Calculated properties

According to r2SCAN+U+rVV10, MnAlBr<sub>5</sub> (C2/c) has a ρ of 3.67 g/cc and a formation energy with respect to competing phases of 40 meV atom⁻¹. According to DFT-PBE, Ni<sub>2</sub>SiAs (P2<sub>1</sub>/m) has a ρ of 6.80 g/cc, a formation energy with respect to competing phases of 74 meV atom⁻¹, an E<sub>coh</sub> of 4.61 eV per atom and a D(E<sub>F</sub>) of 0.46 per eV per atom. At the DFT-HSE06 level, orthorhombic MgSiN2 (Pna21) shows a volume per atom of 11 Å³/atom. According to r2SCAN+U, LiGdW2O8 (I-4) has a ρ of 7.32 g/cc and a formation energy with respect to competing phases of 22 meV atom⁻¹. At the DFT-HSE06 level, BaLuO2Cl (Cmcm) shows a formation energy from the elements of -3.1 eV per atom. According to DFT-HSE06, KAcMo<sub>2</sub>O<sub>8</sub> (P-3m1) has a calculated energy band gap of 6.1 eV. According to DFT-PBE, NaMg<sub>2</sub>MnTe<sub>4</sub> (Pmn2<sub>1</sub>) has a formation energy from the elements of -0.6 eV per atom. In experiments on GdAu (Pm-3m), the volume is 23.19 Å³/atom (diffraction). At the DFT-PBE level, GdAu (Pm-3m) shows a volume per atom of 24 Å³/atom.